DFT results

With CHGNet 0.3.0+D3(BJ) (machine-learned potential), we obtain for orthorhombic silicon(IV) selenide (under biaxial strain of +0.75% in the (001) plane) a wavenumber of the lowest-lying optical phonon at the Brillouin zone centre (negative if imaginary) of 50.84 cm-1.
With DFT-LDA, we obtain for 2H-tungsten(IV) selenide (under biaxial strain of -2.4% in the (0001) plane) a cell volume per atom of 18.9 A^3/atom. As measured, unstrained WSe2 (P63/mmc) has a volume of 20.15 Å³/atom (diffraction).
With DFT (PBEsol), we obtain for NbBiPb2O6 (P4/mmm) an E_form of -1.48 eV atom⁻¹.
Calculations on GaIn3S4 (Cm) with PBE+D3(BJ) yield a cell volume per atom of 25.0 A^3/atom.
With rVV10, we obtain for AlIn4P5 (Imm2) an electron band mass of 0.06 m_0.
With PBE+D3(BJ), we obtain for BiSbSeTe2 (C2/m) (under biaxial strain of -3% in the (100) plane) a cell volume per atom of 29.8 A^3/atom.
With SevenNet-0 (machine-learned potential), we obtain for LuAlLa2O6 (Pm) a cell volume per atom of 15.3 A^3/atom.
With DFT (PBEsol), we obtain for Ga2Al2GeO8 (C2/m) a lattice parameter a of 11.91 Å, a unit-cell parameter b of 2.950 Å, a lattice constant c of 9.287 Å, a density of 4.892 g cm⁻³, an average nearest-neighbor distance of 1.845 Å and a conventional-cell β of 124.9 °.
With MS2, we obtain for HfGeSi2O8 (I-4m2) (under biaxial strain of +2% in the (110) plane) a direction-averaged hole mass mh (harmonic mean) of 1.884 m_0.
Calculations on boron antimonide (P6_3/mmc) with rev-vdW-DF2 (remark: without LO-TO splitting) yield a highest phonon wavenumber at q = 0 (without LO–TO splitting) of 703 cm-1.
With DFT (PBE), we obtain for GeTi3O8 (P-4m2) (constrained to the HfTi3O8 lattice) an average nearest-neighbor distance of 1.970 Å and a ⟨d⟩ from the Ge site to its 6 NNs of 1.962 Å.
With DFT-LDA, we obtain for InAl3 (I4/mmm) (under biaxial strain of -2% in the (001) plane) (remark: doubtful: the k-mesh, or the interpolation on it, may be too coarse) a wavenumber of the lowest-lying optical phonon at the Brillouin zone centre (negative if imaginary) of 107.0 cm-1.
With DFT (PBEsol), we obtain for TiWO4 (Cmmm) a cell volume per atom of 10.7 A^3/atom.
With DFT-LDA, we obtain for AlScN2 (R-3m) (uniaxial [11-20] strain of +3%, laterally clamped) a computed bandgap energy of 0.64 eV.
With GW (G0W0@LDA), we obtain for GaInP2 (P3m1) (under biaxial strain of -1.6% in the (0001) plane) a computed min. direct gap of 1.176 eV. When unstrained Ga0.5In0.5P (alloy, F-43m) is measured, the band gap is 1.9 eV (298 K, direct, random alloy (disordered Ga/In)).
With GLLB-SC, we obtain for natrite (disodium carbonate) (under biaxial strain of +3% in the (010) plane) (remark: doubtful) a direction-averaged hole mass mh (harmonic mean) of 3.658 m_0.
With DFT (r2SCAN), we obtain for ZnPdBaAs2 (C2/m) (under biaxial strain of +2.4% in the (001) plane) a density of electronic states g(E) within roughly 0.2 eV on either side of the Fermi level of 0.467 states/eV per atom.
Calculations on SnZn2SiO6 (R3) with DFT (PBEsol) yield a lattice parameter a of 5.078 Å, a lattice constant c of 13.69 Å, a density of 6.090 g cm⁻³, an average nearest-neighbor distance of 1.876 Å, a shortest Zn–neighbor distance in the first coordination shell of 1.979 Å and a distance from Zn to its farthest first-shell neighbor of 2.248 Å.
With DFT (PBEsol), we obtain for GeSi5C6 (P31m) an E_form of -0.16 eV atom⁻¹.
With DFT (PBE), we obtain for NbTaSc2O8 (P2) (under uniaxial strain of -0.75% in the [001] direction) an E(ε) − E(0) of 0.432 meV per atom and a uniaxial tensile stress (negative in compression) of -1.550 GPa.
With WC, we obtain for CsKSnCl6 (F-43m) (-0.8% uniaxial strain along [001]) an electron band mass of 0.61 m_0.
Calculations on Al10MoW (P312) with DFT (r2SCAN) yield a density of electronic states g(E) within roughly 0.4 eV on either side of the Fermi level of 0.180 states/eV per atom.
With DFT (r2SCAN), we obtain for Rb2BiNbO6 (Fm-3m) (remark: doubtful) a computed min. direct gap of 0.552 eV.
With PBE+U, we obtain for VPtLiO4 (Imma) a maximum local spin moment of 1.890 μB.